Calculated properties

Calculations on Pb2CdSn3Te6 (P4/mmm) with optB86b-vdW yield a volume of 32.2 Å³ per atom. With DFT-PBE, we obtain for Nb<sub>6</sub>GaPb (Pm-3) a volume of 18.3 Å³ per atom. Calculations on Ba<sub>3</sub>Al<sub>2</sub>Si<sub>2</sub> (Immm) with PBE+D3 yield a volume of 30.9 Å³ per atom. In the lab, it shows a volume of 29.86 Å³/atom (diffraction). With DFT-PBEsol, we obtain for PtGe3Se3Te (P4/mmm) (-1% uniaxial strain along [110]) a volume of 20.8 Å³ per atom. Calculations on Si8C5Ge3 (Cm) (+2.4% uniaxial strain along [001]) with PET-OMat-S (machine-learned potential) yield a volume of 14.0 Å³ per atom. With DFT-PBEsol, we obtain for PbMgSeTe (P3m1) (at 4.5 GPa) a volume of 30.4 Å³ per atom. Calculations on GeBiSbSe<sub>4</sub> (I-4m2) (at 4.5 GPa) with DFT (LDA) yield a volume of 24.2 Å³ per atom. Calculations on Rb<sub>2</sub>InGaSe<sub>4</sub> (I-42m) with DFT (LDA) yield a volume of 27.0 Å³ per atom. With DFT-PBEsol, we obtain for TiMoCo2Si2 (Pmc21) (at 4 GPa) a volume of 12.2 Å³ per atom. With MACE-MPA-0 (machine-learned potential), we obtain for Mg<sub>2</sub>Pt<sub>3</sub>O<sub>8</sub> (R-3m) (+3% biaxial strain in the (10-10) plane) a volume of 12.5 Å³ per atom. Calculations on β1-NiZn (P4/mmm) (+3% uniaxial strain along [100]) with DFT-PBEsol yield a volume of 11.6 Å³ per atom. When unstrained NiZn (P4/mmm) is measured, the volume is 12.19 Å³/atom (diffraction). Calculations on Pb<sub>2</sub>HfTiO<sub>6</sub> (Pmm2) (+1.6% biaxial strain in the (001) plane) with PET-MAD-S 1.6+D3(BJ) (machine-learned potential) yield a volume of 13.6 Å³ per atom. With EAM (force field), we obtain for L12-ordered Fe<sub>3</sub>Pt (+2% biaxial strain in the (001) plane) a volume of 11.8 Å³ per atom. As measured, unstrained Fe3Pt (Pm-3m) has a volume of 14.49 Å³/atom (diffraction). Calculations on lithium fluoride (+0.5% biaxial strain in the (001) plane) with DFT-r2SCAN yield a volume of 8.2 Å³ per atom. In experiments on unstrained LiF (Fm-3m), the volume is 8.17 Å³/atom (diffraction). Calculations on SbBiN2O (Cc) with DFT-PBEsol yield a volume of 15.9 Å³ per atom. Calculations on GeHf<sub>3</sub>O<sub>8</sub> (C2) with PET-OMat-S (machine-learned potential) yield a volume of 27.9 Å³ per atom. With BLYP, we obtain for CdCu$_2$O$_4$W (I4mm) a volume of 17.4 Å³ per atom. Calculations on Sc<sub>2</sub>GaAlO<sub>6</sub> (Cm) with SevenNet-0 (machine-learned potential) yield a volume of 11.4 Å³ per atom. With rigid-ion Morse (force field), we obtain for Sr2ZrSnO6 (I4/m) a volume of 13.7 Å³ per atom. Calculations on rocksalt strontium telluride (Fm-3m) (+2.4% uniaxial strain along [001]) with DFT (LDA) yield a volume of 35.4 Å³ per atom. With DFT-PBEsol, we obtain for Hf<sub>2</sub>GeSiTe<sub>2</sub> (P-4m2) (+2% biaxial strain in the (001) plane) (remark: doubtful) a volume of 20.3 Å³ per atom. Calculations on 1T-SnSe2 (P-3m1) (+1% uniaxial strain along [11-20]) with MACE-MPA-0+D3(BJ) (machine-learned potential) yield a volume of 25.9 Å³ per atom. When unstrained SnSe2 (P-3m1) is measured, the volume is 25.73 Å³/atom (diffraction). With SevenNet-l3i5 (machine-learned potential), we obtain for β-tantalum (P4<sub>2</sub>/mnm) (-3% uniaxial strain along [001]) a volume of 18.6 Å³ per atom. Measurements on unstrained Ta (P-421m) find a volume of 18.44 Å³/atom (295 K, diffraction). Calculations on Si2CGe (P-4m2) (-1% uniaxial strain along [100]) with PET-MAD-S 1.6 (machine-learned potential) yield a volume of 14.9 Å³ per atom.